Relaxed structures from a DFT study of SiGe (F-43m) with Zn on 3.12% of the Ge sites (7.3×10²⁰ cm⁻³); ordered alloy, periodic array of neutral dopants, at the undoped r2SCAN lattice

They can include metastable forms, forms that only their symmetry keeps from distorting, and reference structures, such as a clean host or a free molecule. Many lattices were held, and may come from another functional.

A doped cell (31 Ge, 32 Si and 1 Zn atoms), relaxed in r2SCAN on the undoped crystal's lattice:
64
Lattice="11.0936 0 0 0 11.0936 0 0 0 11.0936" pbc="T T T"
Zn 0.004 0 0.002
Ge 5.549 0.001 0.002
Ge 2.768 2.768 0.016
Ge 0.002 5.548 0.001
Ge 5.549 5.548 0.001
Ge 8.33 8.33 0.017
Si 1.366 1.366 1.366
Si 6.945 1.386 1.386
Si 4.165 4.164 1.387
Si 9.712 4.153 1.386
Si 1.386 6.944 1.386
Si 6.934 6.933 1.387
Si 4.154 9.711 1.386
Si 9.733 9.731 1.367
Ge 2.769 0.016 2.768
Ge 0.016 2.768 2.768
Ge 5.549 2.771 2.772
Ge 2.772 5.548 2.772
Ge 8.326 5.548 2.772
Ge 5.549 8.325 2.772
Ge 11.082 8.328 2.768
Ge 8.329 11.081 2.768
Si 4.165 1.387 4.164
Si 9.712 1.386 4.153
Si 1.388 4.164 4.164
Si 6.938 4.16 4.16
Si 4.16 6.937 4.16
Si 9.711 6.933 4.164
Si 1.387 9.711 4.153
Si 6.934 9.71 4.164
Ge 0.002 0.001 5.548
Ge 5.549 0.001 5.548
Ge 2.772 2.772 5.548
Ge 8.325 2.772 5.548
Ge 0.002 5.548 5.549
Ge 5.549 5.548 5.548
Ge 2.772 8.325 5.549
Ge 8.326 8.325 5.548
Si 1.386 1.386 6.944
Si 6.934 1.387 6.933
Si 4.16 4.16 6.937
Si 9.71 4.164 6.933
Si 1.387 6.933 6.933
Si 6.938 6.937 6.937
Si 4.165 9.71 6.933
Si 9.712 9.711 6.944
Ge 8.33 0.016 8.33
Ge 5.549 2.772 8.325
Ge 11.081 2.768 8.329
Ge 2.772 5.548 8.325
Ge 8.326 5.548 8.325
Ge 0.017 8.329 8.329
Ge 5.549 8.325 8.325
Ge 2.769 11.081 8.329
Si 4.154 1.386 9.711
Si 9.733 1.365 9.733
Si 1.386 4.153 9.711
Si 6.934 4.164 9.71
Si 4.165 6.933 9.71
Si 9.712 6.944 9.711
Si 1.367 9.731 9.732
Si 6.945 9.711 9.711
Ge 8.33 2.768 11.081
Ge 2.769 8.328 11.081
